Simulation summary

PBE predicts that TaW2MoN4 in P3m1 has an a-axis lattice constant of 2.869 Å and a c-axis lattice parameter of 11.63 Å.

PBE predicts that Ir1 O2 in #136 has an a-axis lattice constant of 4.529 Å, a c-axis lattice parameter of 3.180 Å, a density of 11.42 g/cm³, a mean nearest-neighbor separation of 1.976 Å and a shortest interatomic contact of 1.976 Å. In the lab, it shows a = 4.49, c = 3.14 Å (rutile) and a density of 11.7 g/cm³.

PBE gives Ca2 O4 Pb1 in #55 an a-axis lattice constant of 5.884 Å, a cell parameter along the b axis of 9.921 Å, a c-axis lattice parameter of 3.419 Å, a density of 5.846 g/cm³, a mean nearest-neighbor separation of 2.248 Å and a shortest interatomic contact of 2.159 Å. Experimentally, it has a = 5.836, b = 9.745, c = 3.381 Å (on the paper's own axes).

PBE predicts that a P_Ge center (next to 4 Sn) in Ge2 Si1 Sn3 in #156 (12.5% P substitution) has an a-axis lattice constant of 4.360 Å, a c-axis lattice parameter of 10.66 Å, an average distance from the dopant site to its 4 nearest neighbors of 2.662 Å and a ΔV_atom/V_atom of 0.287 %.

PBEsol predicts that Ge4 Pd7 Pt1 Si4 in #6 (remark: doubtful: the k-mesh, or the interpolation on it, may be too coarse) has an a-axis lattice constant of 5.664 Å, a cell parameter along the b axis of 3.500 Å and a c-axis lattice parameter of 12.30 Å.

PBE predicts that Be12 Pt1 in #139 has an a-axis lattice constant of 7.244 Å and a c-axis lattice parameter of 4.184 Å. As measured, it has a = 7.237, c = 4.252 Å (ThMn12 type).

PBEsol gives Bi substituting for S in rock-salt CaS in Fm-3m (6.25% Bi) an a-axis lattice constant of 5.690 Å, an average distance from the dopant site to its 6 nearest neighbors of 2.997 Å and a ΔV_atom/V_atom of 3.057 %.

PBE predicts that hexagonal NiSb has an a-axis lattice constant of 3.971 Å, a c-axis lattice parameter of 5.163 Å, a density of 8.501 g/cm³, a mean nearest-neighbor separation of 2.606 Å and a shortest interatomic contact of 2.581 Å. Experiment gives NiSb (P63/mmc) a = 3.942, c = 5.155 Å (breithauptite, niccolite type, 298 K, X-ray diffraction) and a density of 8.23 g/cm³ (hexagonal).

LDA predicts that O4 Si1 Sn1 in #65 has an a-axis lattice constant of 6.222 Å, a cell parameter along the b axis of 6.378 Å and a c-axis lattice parameter of 2.934 Å.

PBEsol gives C3 Hf1 Ta2 in #10 an a-axis lattice constant of 5.502 Å, a cell parameter along the b axis of 3.173 Å and a c-axis lattice parameter of 7.779 Å.

PBEsol gives Cu1 La1 O1 Se1 in #129 an a-axis lattice constant of 4.017 Å and a c-axis lattice parameter of 8.641 Å. In the lab, Cu1 La1 O1 Se1 (P4/nmm) shows a = 4.067, c = 8.797 Å (diffraction).

PBEsol gives a Fe_Cr center in rutile CrO2 in #136 (25% Fe substitution) an a-axis lattice constant of 4.372 Å, a c-axis lattice parameter of 2.856 Å, an average distance from the dopant site to its 6 nearest neighbors of 1.872 Å and a ΔV_atom/V_atom of -2.174 %.

PBE+D3(BJ) predicts that TaTe2 in P63/mmc has an a-axis lattice constant of 3.649 Å, a c-axis lattice parameter of 26.30 Å, a density of 9.552 g/cm³, a mean nearest-neighbor separation of 2.786 Å and an average spacing between adjacent layers of 6.576 Å. In the lab, TaTe2 (monoclinic, C2/m) shows a density of 9.4 g/cm³ (298 K).

PBE gives a (0001)-oriented slab of Pd2 Rh1 (t_film ≈ 14 Å, surface ∥ parent {111}_cubic) an a-axis lattice constant of 2.765 Å, a mean nearest-neighbor separation of 2.730 Å and a thickness between the outermost atoms of 11.17 Å.

PBEsol predicts that lithium-intercalated graphite (LiC6) has an a-axis lattice constant of 4.310 Å, a c-axis lattice parameter of 3.653 Å, a density of 2.233 g/cm³, a mean nearest-neighbor separation of 1.561 Å and a shortest interatomic contact of 1.434 Å. Measurements on LiC6 (P6/mmm) find a = 4.32, c = 3.7 Å (in situ neutron powder diffraction).

r2SCAN predicts that a Ga_Cd center in hexagonal CdTe (25% Ga substitution) has an a-axis lattice constant of 4.680 Å, a c-axis lattice parameter of 7.309 Å, an average distance from the dopant site to its 4 nearest neighbors of 2.760 Å and a ΔV_atom/V_atom of -1.796 %.

r2SCAN gives C1 Mo1 N2 Ta2 in #6 an a-axis lattice constant of 5.176 Å, a cell parameter along the b axis of 2.889 Å, a c-axis lattice parameter of 5.233 Å, a density of 12.13 g/cm³, a mean nearest-neighbor separation of 2.072 Å and an average nearest-neighbor distance around Mo (CN = 6) of 2.159 Å.

PBE predicts that a Se_Te center in In1 Mo3 Te3 in #176 (16.7% Se substitution) has an a-axis lattice constant of 9.619 Å, a c-axis lattice parameter of 4.588 Å, an average distance from the dopant site to its 4 nearest neighbors of 2.674 Å and a ΔV_atom/V_atom of -1.638 %.

PBEsol gives Cd1 Mg1 Se2 in #8 an a-axis lattice constant of 7.381 Å, a cell parameter along the b axis of 4.264 Å, a c-axis lattice parameter of 6.900 Å, a density of 4.506 g/cm³, a mean nearest-neighbor separation of 2.591 Å and an average nearest-neighbor distance around Se (CN = 4) of 2.604 Å.

PBEsol predicts that N2 Ti1 Zr1 in #59 has an a-axis lattice constant of 3.099 Å, a cell parameter along the b axis of 4.415 Å, a c-axis lattice parameter of 6.209 Å, a density of 6.532 g/cm³, a mean nearest-neighbor separation of 2.149 Å and a shortest interatomic contact of 2.109 Å.

PBE+D3(BJ) predicts that a Re_Mo center (site 2 of 2) in Mo3 S8 W1 in #187 (8.33% Re substitution) has an a-axis lattice constant of 3.146 Å, a c-axis lattice parameter of 24.11 Å, an average distance from the dopant site to its 6 nearest neighbors of 2.392 Å and a ΔV_atom/V_atom of -0.421 %.

PBEsol predicts that Li1 Mg1 N1 in #62 has an a-axis lattice constant of 7.151 Å, a cell parameter along the b axis of 3.480 Å, a c-axis lattice parameter of 4.989 Å, a density of 2.421 g/cm³, a mean nearest-neighbor separation of 2.102 Å and a shortest interatomic contact of 2.094 Å. Measurements on Li1 Mg1 N1 (Pnma) find a = 7.159, b = 3.507, c = 5.014 Å (powder, on the paper's own axes). Measurements on Li1 Mg1 N1 (antifluorite type) find a density of 2.41 g/cm³.

PBE gives xenotime-type LaPO4 an a-axis lattice constant of 7.305 Å and a c-axis lattice parameter of 6.339 Å.

PBE+D3(BJ) predicts that SnPtS4 in P3m1 has an a-axis lattice constant of 3.606 Å and a c-axis lattice parameter of 21.80 Å.

PBEsol predicts that Pb substituting for Al (site 2 of 3) in Ga2Al3P4As in Cm (1 in 9) has an a-axis lattice constant of 6.807 Å, a cell parameter along the b axis of 3.929 Å, a c-axis lattice parameter of 16.12 Å, an average distance from the dopant site to its 4 nearest neighbors of 2.672 Å and a ΔV_atom/V_atom of 2.596 %.

PBE gives a H_O center (1-fold site) in Co1 O4 S1 in #63 (1 of 24 replaced) an a-axis lattice constant of 5.539 Å, a cell parameter along the b axis of 7.821 Å, a c-axis lattice parameter of 6.872 Å, a mean dopant–nearest-neighbour distance of 1.361 Å and a ΔV_atom/V_atom of 6.545 %.

PBEsol predicts that a Bi_As center (site 1 of 4) in As4 Ga5 P1 in #160 (6.25% Bi substitution) has an a-axis lattice constant of 3.996 Å, a c-axis lattice parameter of 48.87 Å, an average distance from the dopant site to its 4 nearest neighbors of 2.615 Å and a ΔV_atom/V_atom of 1.765 %.

PBE predicts that an Al_Si center (site 1 of 2) in Ge1 N8 Si3 Sn2 in #5 (1 of 6 replaced) has an a-axis lattice constant of 9.806 Å, a cell parameter along the b axis of 6.904 Å, a c-axis lattice parameter of 6.902 Å, an average distance from the dopant site to its 4 nearest neighbors of 1.880 Å and a ΔV_atom/V_atom of 1.667 %.

PBE predicts that Ba1 Bi2 Mg2 in #164 has an a-axis lattice constant of 4.914 Å and a c-axis lattice parameter of 8.310 Å. In experiments on it, a = 4.86, c = 8.22 Å (diffraction).

PBEsol predicts that a Bi_Sn center in Ge1 Hf1 O8 Si1 Sn1 in #44 (1 of 4 replaced) has an a-axis lattice constant of 6.445 Å, a cell parameter along the b axis of 6.556 Å, a c-axis lattice parameter of 6.029 Å, an average distance from the dopant site to its 6 nearest neighbors of 2.189 Å and a ΔV_atom/V_atom of 1.685 %.

PBE predicts that Al4 Bi2 O9 in #55 has an a-axis lattice constant of 7.799 Å, a cell parameter along the b axis of 8.242 Å and a c-axis lattice parameter of 5.766 Å. Measurements on it find a = 7.72, b = 8.108, c = 5.703 Å (rotating-crystal X-ray diffraction, on the paper's own axes).

PBE gives vanadium incorporated on the ruthenium sublattice (site 2 of 2) in Ir1 O8 Ru3 in #65 (1 of 6 replaced) an a-axis lattice constant of 6.421 Å, a cell parameter along the b axis of 6.409 Å, a c-axis lattice parameter of 6.211 Å, an average distance from the dopant site to its 6 nearest neighbors of 1.927 Å and a ΔV_atom/V_atom of -0.659 %.